Crystal	Space group	System	Functional	Cell volume per atom [Å3/atom]	experiment
Fr2AsCl5	I4mm	+0.75% biaxial strain in the (001) plane	GGA-PBEsol	35.6	-
Cd4SnS5	I4/mmm	-	HSE	21.1	-
GdIr2Si2	I4/mmm	+1% biaxial strain in the (001) plane	r²SCAN	16.8	-
Sb2Se2Te	R-3m	-2% uniaxial strain along [0001]	PET-OMat-S+D3(BJ) (machine-learned potential)	27.9	unstrained Sb2Se2Te (R3m): volume = 28.79 Å³/atom (diffraction)
PtCd5	Cmmm	-	r²SCAN	19.3	-
FeAsTe	P21/c	-2% uniaxial strain along [010]	N12	16.6	-
LaSiAl3	I4mm	-	GGA-PBEsol	19.8	-
Ba3SrTa2O9	P-3m1	-1.2% biaxial strain in the (10-10) plane	r²SCAN	15.3	unstrained Ba3SrTa2O9 (P63/mmc): volume = 16.34 Å³/atom (diffraction)